Compound	Space group	System	Method	Remark	Result	expt.
Au$_{3}$Cu	Pmmn	nickel-on-gold substitution ($\mathrm{Ni_{Au}}$) (site 2 of 2), sublattice concentration 1/24	SevenNet-l3i5 (machine-learned potential)	-	substitution energy 0.29 eV	-
HfTa$_{2}$TiSe$_{8}$	Cm	2D sheet, 1-layer	r2SCAN+SOC	-	electronic DOS in a window of about ±0.2 eV centered on the Fermi energy 0.452 states/eV per atom	-
CdHg$_{4}$Zn$_{3}$Te$_{8}$	Cmm2	neutral zinc on the mercury site ($\mathrm{Zn_{Hg}}$) (site 1 of 3), supercell size: 32 atoms, reference: pure elements	HSE06	doubtful: it includes the strain energy of another functional's geometry	energy of formation -0.63 eV	-
Pd5Ni	P4/mmm	(110) surface, 3.8 Å film	PET-OMat-S (machine-learned potential)	-	surface energy γ 1.56 J m-2	-
Mg2YIn3	C2/m	-	r2SCAN	-	length of lattice vector a 4.553 Å; b-axis lattice constant 13.87 Å; c 4.479 Å	-
Mn2NiO8	-	Tc substituting for Mn in a sheet, 1 in 6	r2SCAN	-	calculated largest eigenvalue gap in the neighborhood of the Fermi level 1.278 eV; calculated E$_{LUMO}$ − E$_{HOMO}$ 1.278 eV	-
Zn$_{3}$S$_{2}$Se	P-4m2	nitrogen-on-sulfur substitution ($\mathrm{N_{S}}$) (site 2 of 2), sublattice concentration 1/16	r2SCAN	-	length of lattice vector a 3.842 Å; c 16.38 Å; average distance from the dopant site to its 4 nearest neighbors 1.962 Å; ΔV$_{atom}$/V$_{atom}$ -2.114 %	-
PbSnSSe	Pm	sheet, 1 layer	r2SCAN+rVV10	doubtful	E$_{vac}$ − E$_{CBM}$ 4.05 eV	-
La$_{2}$Hf$_{3}$O$_{9}$	I23	indium-on-hafnium substitution ($\mathrm{In_{Hf}}$), sublattice concentration 1/6	OFR2	doubtful: it includes the strain energy of another functional's geometry	substitution energy 7.83 eV	-
Ba$_{2}$LuBiO$_{6}$	C2/m	silicon-on-bismuth substitution ($\mathrm{Si_{Bi}}$), sublattice concentration 1/4	SevenNet-0 (machine-learned potential)	-	substitution energy -2.88 eV	-
Sr$_{2}$PtLi	Cm	-	PET-OMat-S (machine-learned potential)	-	volume 32.8 A^3/atom	-
Ni$_{3}$Sn$_{4}$	P-1	-	r2SCAN	-	length of lattice vector a 4.056 Å; b-axis lattice constant 5.203 Å; c 6.419 Å; density 8.712 g cm⁻³; average nearest-neighbour interatomic distance 2.585 Å; avg. distance from Ni to its 8 NNs 2.645 Å	Ni3Sn4 (C2/m): density 8.65 g/cm³ (298 K)
YSc5AlN7	Cm	neutral Sc vacancy (site 3 of 5), 42-atom cell	LDA	doubtful	net spin magnetic moment per cell 1.004 μB	-
UPtAl	P-62m	-	r2SCAN	-	electronic DOS in a window of about ±0.4 eV centered on the Fermi energy 1.047 states/eV per atom; spin polarization near the Fermi level 54.95 %; maximum site-projected spin moment 2.231 μB	ordered moment 1.16 μB (for U, 2 K, polarized neutron diffraction)
Y$_{3}$Cu$_{8}$Ga	Cm	silver-on-copper substitution ($\mathrm{Ag_{Cu}}$) (site 2 of 4), sublattice concentration 1/24	PBEsol	-	electronic DOS in a window of about ±0.4 eV centered on the Fermi energy 0.547 states/eV per atom	-
Sc$_{10}$Ga$_{3}$As$_{3}$	P-62m	-	LDA	doubtful: it includes the strain energy of another functional's geometry	ΔH$_{f}$ -0.93 eV/atom	-
TiNb$_{14}$Al	P4/mmm	neutral niobium vacancy ($\mathrm{V_{Nb}}$) (site 2 of 5), supercell size: 32 atoms, reference: pure elements	HSE06	doubtful: it includes the strain energy of another functional's geometry	energy of formation 1.95 eV	-
Ca3Cu2Zn2P4	P-3m1	neutral Ca-on-Zn antisite, 44-atom cell, from the pure elements	HSE06	doubtful: it includes the strain energy of another functional's geometry	energy of formation 0.10 eV	-
In$_{3}$AlN$_{3}$As	Pm	neutral indium on the arsenic site ($\mathrm{In_{As}}$), 32-atom host supercell	r2SCAN	-	electronic DOS in a window of about ±0.4 eV centered on the Fermi energy 0.069 states/eV per atom	-
Ba2SrAu	P4/mmm	neutral Au vacancy, 32-atom cell	r2SCAN+SOC	-	electronic DOS in a window of about ±0.4 eV centered on the Fermi energy 1.046 states/eV per atom	-
Hf$_{4}$SiP	P4/mcc	tantalum-on-hafnium substitution ($\mathrm{Ta_{Hf}}$), sublattice concentration 1/16	r2SCAN	-	length of lattice vector a 6.411 Å; c 5.221 Å; average distance from the dopant site to its 15 nearest neighbors 3.113 Å; ΔV$_{atom}$/V$_{atom}$ -0.971 %	-
CaRuSn	-	film, in (100) orientation,, film thickness ~9 Å, plane indexed on the ordered lattice, Cd replacing the outermost Ca atoms	HSE06	doubtful: a label or description may not fit the structure that was computed	electronic DOS in a window of about ±0.2 eV centered on the Fermi energy 0.544 states/eV per atom	-
Pt$_{4}$Cu$_{5}$Al(100) surface	P-1	8.4 Å thick	r2SCAN	-	surface energy γ 1.93 J m-2	-
TiTa$_{3}$Nb$_{2}$C$_{3}$	P3m1	-	MS-PBEl	-	electronic DOS in a window of about ±0.4 eV centered on the Fermi energy 0.495 states/eV per atom	-
Ba$_{2}$SeTe(110) surface	P4/mmm	6.8 Å thick	r2SCAN	-	IP 4.53 eV	-
SrPtIn(001) surface	P2$_{1}$3	10.5 Å thick	HISS	-	work function φ 3.58 eV	-
YTa$_{7}$Se$_{4}$	C2/m	dopants close together	HSE06+D3(BJ)	doubtful: it includes the strain energy of another functional's geometry	energy of the pair relative to the two isolated defects -0.208 eV	-
Pb5S2SeTe2	Imm2	(010) surface, 9.3 Å film	HSEsol	-	IP 4.88 eV	-
PtPd$_{2}$Ge$_{4}$(11-20) surface	R-3m	3.9 Å thick	HSE06	-	calculated energy gap 0.00 eV	-
RbLiGeF$_{6}$(11-20) surface	P312	5.2 Å thick	HSE06	-	IP 10.58 eV	-
Pd$_{2}$Ge	P31m	arsenic-on-palladium substitution ($\mathrm{As_{Pd}}$) (11-fold site), sublattice concentration 1/18	WC	doubtful: it includes the strain energy of another functional's geometry	substitution energy 1.52 eV	-
Y$_{2}$CoAl$_{4}$Ge$_{2}$	I4/mmm	-	r2SCAN+rVV10	-	electronic DOS in a window of about ±0.2 eV centered on the Fermi energy 0.223 states/eV per atom	-